Calculated properties

We ran AM05 on monoclinic ZrNiSi4 in P2/c, #13 (remark: doubtful: it includes the strain energy of another functional's geometry) and found that its E_form is -0.36 eV per atom. When In3PAs2 in Imm2 is calculated with PET-OMat-S (machine-learned potential), the lowest Γ-point phonon frequency excluding acoustic modes (imaginary reported as negative) is 53.82 cm-1. We ran DFT-PBEsol on rhombohedral TiNbCN in R3m, #160 and found that its mean density of states in a window of roughly ±0.2 eV centred on E_F is 0.337 states/eV per atom, its mean Fermi speed is 6.407 10⁵ m/s, its direction-averaged Drude plasma frequency is 6.529 eV, its in-plane Drude plasma frequency is 7.101 eV, its ħω_p,c is 5.199 eV and its ρ × λ (directional average) is 8.368 10⁻¹⁶ Ω m². We ran GLLB-SC on cubic Pb2AlBiO6 in Fm-3m, #225 (under 12 GPa) (remark: doubtful: the differences between the cells may be largely numerical noise or rounding) and found that its electron effective mass m* is 0.35 m_e. When W2C in P-31m (-2.25% biaxial strain in the (0001) plane) is calculated with rSCAN, the average volume per atom is 12.2 Å³ per atom. When rhombohedral CsICl2 in R-3m, #166 (strained +3% in shear between [0001] and [1-100]) is calculated with DFT-PBEsol, the E(ε) − E(0) is 0.612 meV/atom and the stress in shear is 0.186 GPa. We ran DFT-PBE on tetragonal Sr2ZrRuO6 in I4/m, #87 (under uniaxial strain of +2% in the [001] direction) and found that its lattice parameter a is 5.674 Å, its c-axis length is 8.330 Å, its ρ is 5.740 g/cc, its nearest-neighbor distance averaged over all atoms is 2.145 Å, its min. Sr–1NN distance is 2.662 Å and its longest Sr–X distance (X = first-shell neighbor) is 3.144 Å. In experiments on PtS (P42/mmc), the volume is 18.36 Å³/atom (diffraction). We ran DFT (r2SCAN) on tetragonal PtS in P42/m, #84 and found that its average volume per atom is 17.2 Å³ per atom. When orthorhombic W3Ti2 in Fmmm, #69 is calculated with DFT (r2SCAN), the mean density of states in a window of roughly ±0.2 eV centred on E_F is 1.091 states/eV per atom. We ran PBE+D3(BJ) on orthorhombic GeSiO4 in Cmmm, #65 (under uniaxial strain of -1% in the [001] direction) and found that its calculated smallest direct gap is 3.065 eV. We ran DFT (r2SCAN) on rhombohedral ScAlO3 in R32, #155 and found that its lowest Γ-point phonon frequency excluding acoustic modes (imaginary reported as negative) is 212.0 cm-1. When trigonal MnNiP2 in P-3m1, #164 is calculated with PET-OMat-S (machine-learned potential), the average volume per atom is 12.6 Å³ per atom.